When HfCoGe2 [P4/nmm] (+3% biaxial strain in the (110) plane) is calculated with DFT-HSE06, the average volume per atom is 16.3 Å^3/atom.
When V₃Si₂ [P4/mbm] is calculated with rMS-RPBEl, the average volume per atom is 13.1 Å^3/atom.
We ran DFT-PBEsol on Cs₂ZnGeCl₆ [Fm3̄m] (remark: doubtful: two programs disagree under PBEsol) and found that its average volume per atom is 26.4 Å^3/atom.
We ran DFT-HSE06 on ordered Cs₀.₇₅Rb₁.₂₅Te [Pm] and found that its average volume per atom is 50.1 Å^3/atom.
We ran PET-OMat-S (machine-learned potential) on Mn₂Al [Fmmm] and found that its average volume per atom is 11.5 Å^3/atom.
We ran r²SCAN+D4 on ordered Mg₀.₅Zn₀.₅O [Pmmn] (pressure: 12 GPa) and found that its average volume per atom is 8.9 Å^3/atom.
When ordered BeS₀.₅Se₀.₅ [P4̄m2] (under uniaxial strain of -0.8% in the [110] direction) is calculated with DFT-PBEsol, the average volume per atom is 15.4 Å^3/atom.
We ran PET-MAD-S 1.6 (machine-learned potential) on SrCuGe [P63/mmc] (+1.6% biaxial strain in the (11-20) plane) and found that its average volume per atom is 23.7 Å^3/atom.
When ordered Cd₀.₂₅Hg₀.₅Zn₀.₂₅Te [P4̄m2] (+2% isotropic strain within the (110) plane) is calculated with DFT-PBEsol, the average volume per atom is 33.1 Å^3/atom.
When MoOBr₂I₂ [C2/m] (+1.5% isotropic strain within the (001) plane) is calculated with r²SCAN+rVV10, the average volume per atom is 28.4 Å^3/atom.
We ran SevenNet-0 (machine-learned potential) on MgSi₂ [R3̄m] and found that its average volume per atom is 19.4 Å^3/atom.
When Zr₃SiSe [Cmcm] (+2.4% isotropic strain within the (001) plane) is calculated with DFT-r2SCAN, the average volume per atom is 21.3 Å^3/atom.
We ran BEEF-vdW on B20 NiSi [P213] and found that its average volume per atom is 11.6 Å^3/atom. Measurements on NiSi (Pnma) find a volume of 12.15 Å³/atom (diffraction).
We ran GAM on PdNi₂Ge₄ [R3̄m] and found that its average volume per atom is 15.9 Å^3/atom.
When InGa₅BP₇ [R3m] is calculated with DFT-PBEsol, the average volume per atom is 19.6 Å^3/atom.
When Al₃InNP₃ [Cm] is calculated with PBE0, the average volume per atom is 18.8 Å^3/atom.
When rhombohedral PbZrO₃ [R3m] is calculated with rMS-RPBEl, the average volume per atom is 15.1 Å^3/atom. As measured, PbZrO3 (Pbam) has a volume of 14.25 Å³/atom (300 K, diffraction).
We ran GFN1-xTB (tight binding) on InGa4P2As3 [R3m] (at 2 GPa) and found that its average volume per atom is 22.9 Å^3/atom.
We ran r²SCAN+rVV10 on Si2Te [Cmcm] and found that its average volume per atom is 25.9 Å^3/atom.
We ran DFT (LDA) on SrAgO₂ [P4/mmm] and found that its average volume per atom is 14.1 Å^3/atom.
We ran DFT-PBEsol on MgCd2HgS4 [I-42m] (-1% biaxial strain in the (001) plane) and found that its average volume per atom is 24.1 Å^3/atom.
We ran r²SCAN+rVV10 on SrMgPdSn₂ [F222] and found that its average volume per atom is 24.7 Å^3/atom.
We ran r²SCAN+D3(BJ) on Al2NP [Pmc21] (at 12 GPa) and found that its average volume per atom is 13.5 Å^3/atom.
We ran DFT-r2SCAN on Hf₂GaC [P6₃/mmc] and found that its average volume per atom is 16.2 Å^3/atom.
We ran r²SCAN+D3(BJ) on Mg₂SiO₄ [Cmc2₁] (pressure: 5 GPa) and found that its average volume per atom is 8.4 Å^3/atom. As measured, Mg2SiO4 (Pnma) at ambient pressure has a volume of 10.37 Å³/atom (298 K, diffraction).
When HfRuRh2B [P4/mmm] is calculated with DFT-PBEsol, the average volume per atom is 13.5 Å^3/atom.
When Pb₃SnS₄ [R3̄m] (pressure: 8 GPa) is calculated with DFT (LDA), the average volume per atom is 21.8 Å^3/atom.
When TiPdNiSi [F4̄3m] is calculated with MACE-MPA-0 (machine-learned potential), the average volume per atom is 13.5 Å^3/atom.
We ran MACE-MPA-0 (machine-learned potential) on ordered Ba₀.₅Sr₀.₅Nb₂O₆ [P2/m] and found that its average volume per atom is 14.2 Å^3/atom.
When Ti₄NiAg [Cmmm] is calculated with DFT-r2SCAN, the average volume per atom is 15.8 Å^3/atom.
We ran HISS on TiTaWAl [Pmmm] and found that its average volume per atom is 16.2 Å^3/atom.
When Cs₂TiIBr₄Cl [I4mm] is calculated with PET-OMAD-S+D3(BJ) (machine-learned potential), the average volume per atom is 31.2 Å^3/atom.